Calculated properties

At the PET-MAD-S 1.6+D3(BJ) (machine-learned potential) level, C₃H₅I₅NNb (space group Pna2₁) shows a G_H of 3.75 GPa, a polycrystalline Young's modulus (Hill) of 9.82 GPa and a polycrystalline Poisson's ratio ν (Hill average) of 0.308. According to DFT-LDA, an ultrathin sheet of Sn₄Se₃Te (biaxial strain ε_∥ = +1.5%) has an electron affinity of 3.73 eV. According to HSE06 hybrid DFT, the Sc-Pt-Co-Ga compound Sc₄PtCo₂Ga (space group R3̄m) has a calculated bandgap of 0.00 eV. At the PBEsol+DMFT level, the Mn-Ir-Co-Sn compound MnIrCoSn (space group F4̄3m) (under uniaxial strain of +1% in the [110] direction) shows a maximum long-time d-shell magnetic moment in the paramagnetic phase of 3.710 μB and a largest equal-time local magnetic moment of any d shell of 3.841 μB. At the r2SCAN meta-GGA level, Li₂HAsS₄ (space group P1) (in the unit cell of Li₂HPS₄) (remark: doubtful) shows a m_e* of 1.03 m0. At the PET-OMat-S (machine-learned potential) level, the Sc-Cr-Au compound Sc₂CrAu₉ (space group P4/mmm) shows a minimum optical phonon frequency ω_min at the Γ point (imaginary modes negative) of 32.07 1/cm. According to r2SCAN meta-GGA, the Y-Cr-Rh compound YCrRh₆ (space group P4/mmm) has a DOS within ~0.2 eV of E_F of 0.809 states/eV per atom, a G_H of 110.5 GPa, a polycrystalline Young's modulus (Hill) of 282.5 GPa, an elastic stiffness coefficient c11 of 334.3 GPa, an elastic stiffness coefficient c12 of 166.3 GPa and an elastic stiffness coefficient c13 of 151.7 GPa. At the MACE-MPA-0 (machine-learned potential) level, AsAl₃N₃Sb (space group Cm) shows a G_H of 19.40 GPa, a polycrystalline Young's modulus (Hill) of 50.33 GPa, a polycrystalline Poisson's ratio ν (Hill average) of 0.297, a polycrystalline longitudinal sound velocity of 4.423 km s⁻¹, a v_t (polycrystal) of 2.378 km s⁻¹ and a Debye temperature from elastic constants of 294.5 K. According to HSE06 hybrid DFT, trimanganese dinitride (space group I4/mmm) (+2% (001) biaxial strain) (remark: not the ground state) has a largest atomic spin magnetic moment of 3.409 μB. Experiment gives unstrained Mn3N2 (I4/mmm) an ordered moment of 3.4 μB (for Mn, 11 K, neutron powder diffraction). At the MACE-MPA-0+D3(BJ) (machine-learned potential) level, body-centered cubic trisilver phosphate (+2.25% (001) biaxial strain) shows a mean atomic volume of 14.1 Å^3/atom. When unstrained Ag3PO4 (P-43n) is measured, the volume is 13.68 Å³/atom (diffraction). According to DFT-LDA, Cu8In3Sn (space group R3m) has a ΔH_f of -0.02 eV/atom. At the r2SCAN meta-GGA level, chalcopyrite MgSnSb₂ shows a bulk modulus of 41 GPa. At the r2SCAN meta-GGA level, Zn₃Al₂S₅Se (space group R3) (+2% (0001) biaxial strain) shows a calculated bandgap of 2.72 eV. At the DFT-LDA level, an ultrathin sheet of GST-124 (-2% uniaxial strain along the shortest lattice vector) (remark: doubtful) shows an electron affinity of 4.83 eV. According to r2SCAN meta-GGA, B₂Al₄P₃Sb₃ (space group P4̄m2) has a ΔH_f of -0.07 eV/atom. According to SevenNet-l3i5 (machine-learned potential), the Nb-Co-Mo compound NbCo₆Mo (space group P4/mmm) has a ΔH_f of -0.09 eV/atom. At the LAK level, the Co-Pd-Al compound Co₅PdAl₆ (space group Cmmm) (remark: doubtful: it includes the strain energy of another functional's geometry) shows a ΔH_f of -0.46 eV/atom. According to r2SCAN meta-GGA, Ag₂Te₂S (space group C2/m) (under uniaxial strain of +3% in the [010] direction) has a maximum first-shell S–neighbour separation r_max of 2.732 Å and a ⟨ε_⊥⟩ of -1.202 %. According to r2SCAN meta-GGA, indium(II) sulfide (space group Pnnm) (strained +3% in shear between [010] and [001]) has a m_e* of 0.37 m0. In experiments on unstrained InS (orthorhombic, Pnnm), the electron mass is 0.4 m_e. At the WC level, lead cadmium tin sulfide (Pb₂CdSnS₄) (space group P4mm) (+1.5% (001) biaxial strain) shows an E_strain of 5.142 meV/atom and an average in-plane normal stress (+ tensile, − compressive) of 2.214 GPa. According to r2SCAN meta-GGA, LiFeBr2I2 (space group C2) (-0.75% biaxial strain in the (001) plane) has a largest atomic spin magnetic moment of 3.800 μB, an E_strain of 0.203 meV/atom and an average in-plane normal stress (+ tensile, − compressive) of -0.122 GPa. According to rev-vdW-DF2, OsO4 (space group I-42m) (at 4 GPa) has a calculated minimum vertical band gap of 2.961 eV. According to PET-OMat-S (machine-learned potential), titanium cobalt palladium silicide (Ti₃Co₂PdSi₃) (space group Cm) has a bulk modulus of 138 GPa. At the GGA-PBEsol level, stannite Cu₂HgGeS₄ ((110) in-plane biaxial strain of -3%, no out-of-plane cell relaxation) shows an E_strain of 21.47 meV/atom and an average in-plane normal stress (+ tensile, − compressive) of -6.290 GPa. At the PBEsol+D3(BJ) level, calcium gallium sulfide (space group I422) shows a calculated minimum vertical band gap of 2.726 eV. Measurements on CaGa2S4 (orthorhombic, Fddd) find a band gap of 4.2 eV. At the r2SCAN meta-GGA level, the Sc-Pd-Ag-In compound Sc₄Pd₂AgIn (space group R3̄m) ((112̄0) in-plane biaxial strain of +1%, no out-of-plane cell relaxation) shows a DOS within ~0.2 eV of E_F of 0.633 states/eV per atom, an E_strain of 2.427 meV/atom and an average in-plane normal stress (+ tensile, − compressive) of 2.080 GPa. At the HSE06 hybrid DFT level, CaCdPH (space group P63mc) (+2% biaxial strain in the (0001) plane) shows an a of 4.334 Å, a cell parameter along the c axis of 9.652 Å, a volumetric mass density of 3.902 g/cm³, a mean NN distance of 2.228 Å, a shortest center-to-vertex distance in the P coordination polyhedron of 2.611 Å and a maximum first-shell P–neighbour separation r_max of 2.611 Å. According to GGA-PBEsol, ZrPdAuIn (space group F-43m) (-2% biaxial strain in the (111) plane) has a mean atomic volume of 17.8 Å^3/atom. According to r2SCAN+rVV10, CrOBrCl₃ (space group P1) (in the unit cell of MoOBrCl₃) has a magnetization M of 0.17 Bohr magnetons per atom. At the AM05 level, BaMg2AsBi (space group Cm) (Cm order with 61% unlike pairs) (remark: doubtful: it includes the strain energy of another functional's geometry) shows an energy per atom referenced to the Cm-ordered phase with 50% unlike pairs of -8.390 meV/atom. At the rev-vdW-DF2 level, vanadium telluride (VTe₃) (space group P2₁/m) shows a magnetization M of 0.12 Bohr magnetons per atom. At the GFN1-xTB (tight binding) level, rock salt lead monotelluride shows a bulk modulus of 96 GPa. In the lab, PbTe (Fm-3m) shows a bulk modulus of 45.6 GPa (rock salt, 0 K, ultrasonic wave velocity in single crystal).